First-principles data

compound & symmetry & system & theory & remark & result & experiment \\
\hline
KCuTe & P-6m2, No. 187 & - & DFT-PBEsol & - & Debye temperature Θ$_D$ from the average sound velocity 227.3 K & - \\
HgPbSn$_2$Te$_4$ & P2/m, No. 10 & - & DFT-r2SCAN & - & electronic density of states near the Fermi level (within about 0.2 eV) 0.308 states/eV per atom & - \\
TiIrRhIn & I-4m2, No. 119 & - & HSE12s & - & calculated VBM–CBM gap 0.00 eV & - \\
MnZnGa & P4/nmm, No. 129 & - & HISS & - & magnetization M 1.35 μ_B/atom & - \\
Be$_2$AsN$_3$ & Cmc2$_1$, No. 36 & - & GW (G0W0 from r2SCAN) & - & calculated VBM–CBM gap 5.51 eV & - \\
SrNi & P6$_3$/mmc, No. 194 & keeping the BaNi lattice & PBEsol+SOC & - & magnetization M 0.04 μ_B/atom & - \\
ordered In$_{0.25}$Ga$_{0.75}$S & Pm, No. 6 & - & DFT-PBEsol & - & static k value 14.7 & - \\
HfMoSi$_2$C$_4$ & P3m1, No. 156 & biaxially strained by +1% in the (0001) plane & LDA+SOC & doubtful: the average over energy may be far from the value at the Fermi level itself, and can even change the other way & electronic density of states near the Fermi level (within about 0.2 eV) 0.340 states/eV per atom & - \\
chalcopyrite CuBSe2 & I-42d & -1.5% biaxial strain in the (100) plane & DFT-HSE06 & - & calculated minimum direct energy gap 2.270 eV; strain energy per atom 3.637 meV/atom; direction-averaged in-plane stress σ$_{ip}$ (positive for tension) -2.316 GPa & - \\
NaCaLuF$_6$ & P3, No. 143 & - & vdW-DF-cx & - & volume 12.0 Å³/atom & - \\
ordered MgS$_{0.25}$Se$_{0.5}$Te$_{0.25}$ & P-4m2, No. 115 & - & DFT-PBEsol & - & G$_H$ 14.14 GPa; modulus of elasticity (Hill average) 38.54 GPa; elastic stiffness coefficient c$_{11}$ 72.40 GPa; elastic stiffness coefficient c$_{12}$ 29.79 GPa; elastic stiffness coefficient c$_{13}$ 41.70 GPa & - \\
GeH3Cl & Cmc21 & at 6 GPa & rev-vdW-DF2 & - & volume 12.1 Å³/atom & - \\
ordered Mg$_{0.5}$Zn$_{0.5}$Y$_2$O$_4$ & F-43m, No. 216 & - & DFT-r2SCAN & - & mass density 4.767 g/cm3; mean NN distance 2.144 Å; unit cell dimension a 9.278 Å; mean Zn–neighbor distance (4 nearest neighbors) 2.089 Å; mean Mg–neighbor distance (4 nearest neighbors) 2.102 Å & - \\
NaCl & P6$_3$/mmc, No. 194 & - & DFT-HSE06 & - & calculated VBM–CBM gap 6.08 eV & NaCl (Fm-3m): band gap 8.97 eV \\
Ag$_2$LuBiTe$_4$ & P2/m, No. 10 & - & DFT-r2SCAN & - & ΔE$_f$ -0.56 eV atom⁻¹ & - \\
CdGe$_2$SiP$_4$ & Fmm2, No. 42 & - & DFT-r2SCAN & - & mass density 4.157 g/cm3; mean NN distance 2.333 Å; unit cell dimension a 7.681 Å; lattice parameter b 9.084 Å; cell parameter along the c axis 9.382 Å; average Cd-site bond length (4 nearest neighbors) 2.622 Å & - \\
AsCu$_3$ & Pm-3m, No. 221 & pressure: 3 GPa & DFT-PBEsol & doubtful & mean Fermi speed 9.522 10⁵ m/s & - \\
ZrSn$_3$S$_7$Se & P3m1, No. 156 & shear strain of +2.25% between the [11-20] and [1-100] directions & rVV10 & - & lowest optical phonon frequency at Γ (imaginary shown as negative) 18.90 1/cm & - \\
SrAgSb & P-6m2, No. 187 & - & DFT-PBEsol & - & compression modulus 49 GPa & - \\
Zn2HgSnS4 & Pmm2 & - & DFT-r2SCAN & - & ΔE$_f$ -0.45 eV atom⁻¹ & - \\
Y$_3$SiC & Pm-3m, No. 221 & - & AM05 & - & electronic density of states near the Fermi level (within about 0.2 eV) 0.410 states/eV per atom & - \\
Cd$_3$Zn$_4$Se$_7$ & R3m, No. 160 & - & PET-OMat-S (machine-learned potential) & - & lowest optical phonon frequency at Γ (imaginary shown as negative) 22.38 1/cm; isotropic average of the lattice thermal conductivity tensor at room temperature 4.540 W m-1 K-1; phonon thermal conductivity perpendicular to the c-axis at room temperature 4.691 W m-1 K-1; lattice thermal conductivity κ$_L$ along c at room temperature 4.239 W m-1 K-1; lattice thermal conductivity (κ$_{xx}$ + κ$_{yy}$ + κ$_{zz}$)/3 at room temperature with one isotope per element 4.647 W m-1 K-1 & - \\
ordered SrMgAuSi$_{1.5}$Ge$_{0.5}$ & C2, No. 5 & - & DFT-r2SCAN & - & ΔE$_f$ -0.54 eV atom⁻¹ & - \\
Ca3AlN & Pm-3m & - & SevenNet-l3i5 (machine-learned potential) & - & ΔE$_f$ -0.54 eV atom⁻¹ & - \\
LaFe$_2$Ge$_2$ & I4/mmm, No. 139 & - & DFT-HSE06 & without LO-TO splitting & highest phonon wavenumber at q = 0 (without LO–TO splitting) 337 1/cm & - \\
cubic BAs & - & ε_[001] = +2%, uniaxial & G0W0+BSE & - & index of refraction at 589 nm (excitons included) 3.390 & unstrained BAs (F-43m): refractive index 3.04 (at 908 nm, Fabry-Perot interference) \\
AgSbS & C2/m, No. 12 & pressure: 3 GPa & AM05 & without LO-TO splitting & highest phonon wavenumber at q = 0 (without LO–TO splitting) 263 1/cm & - \\
Cu$_8$Ag & I4/mmm, No. 139 & - & EAM (force field) & - & lowest optical phonon frequency at Γ (imaginary shown as negative) 99.56 1/cm & - \\
Zr2Ag2GaAl & P-6m2 & - & MACE-MPA-0 (machine-learned potential) & - & elastic stiffness coefficient c$_{44}$ 57.90 GPa; Poisson's ratio from the Hill-averaged bulk and shear moduli 0.263; longitudinal sound speed in the polycrystalline material 4.915 km s⁻¹; transverse elastic wave velocity in the polycrystal 2.789 km s⁻¹; Debye temperature Θ$_D$ from the average sound velocity 348.1 K & - \\
TeBiBr & P3m1, No. 156 & - & HSE06+D3(BJ) & - & calculated minimum direct energy gap 1.594 eV & smallest direct gap 0.5 eV (295 K, absorption edge) \\
Be4SO3 & Amm2 & - & r2SCAN+rVV10 & - & volume 8.8 Å³/atom & - \\
ordered In$_{0.5}$Ga$_{0.5}$YN$_2$ & R3m, No. 160 & [11-20] axis strained by +3.6%, remaining dimensions unchanged & DFT-r2SCAN & - & strain energy per atom 11.80 meV/atom; axial stress under uniaxial loading (tensile positive) 6.395 GPa & - \\